DFT results

[DFT-LDA] TiTaRu₂ in Fm3̄m, No. 225 (remark: without LO-TO splitting): highest-frequency Γ mode without LO–TO splitting = 220 cm^-1
[AM05] AgCuNiSn in R3m, No. 160: calculated energy gap = 0.00 eV
[GGA-PBEsol] Sc₂LaAlO₆ in R3, No. 146: calculated energy gap = 4.17 eV
[GFN1-xTB (tight binding)] zinc-blende SiGe (remark: without LO-TO splitting): highest-frequency Γ mode without LO–TO splitting = 332 cm^-1; vs lab value: Si0.5Ge0.5 (diamond-type random alloy, Fd-3m): highest zone-centre phonon = 490 cm⁻¹ (film, 300 K, Raman scattering)
[PW91] Mg2Pb in Fm-3m: density of states within about 0.2 eV of the Fermi energy = 0.089 states/eV per atom
[PBE+D3(BJ)] WVS4 in P-6m2: average volume per atom = 17.0 Å^3/atom
[TPSS] WSe₃ in Pm3̄m, No. 221 (remark: doubtful: it includes the strain energy of another functional's geometry): heat of formation = 0.26 eV/atom
[SevenNet-0 (machine-learned potential)] Ba3ZrTi2O9 in P4/mmm, +1.5% biaxial strain in the (100) plane: average volume per atom = 14.2 Å^3/atom
[PET-OMAD-S (machine-learned potential)] Na₂Nb₃S₆Te in P6̄2m, No. 189 (remark: without LO-TO splitting): highest-frequency Γ mode without LO–TO splitting = 420 cm^-1
[Tersoff (force field)] GeSi₃ in P4̄m2, No. 115, +1.2% biaxial strain in the (100) plane: E_strained − E_unstrained = 3.526 meV atom⁻¹, average in-plane normal stress (+ tensile, − compressive) = 2.241 GPa
[EAM (force field)] CoPd₂Ni in Cm, No. 8: lowest zone-center optical phonon frequency (negative if imaginary) = 94.87 cm^-1
[HSE06@PBE] Au₈O₃S in P4̄2m, No. 111: calculated minimum direct energy gap = 1.457 eV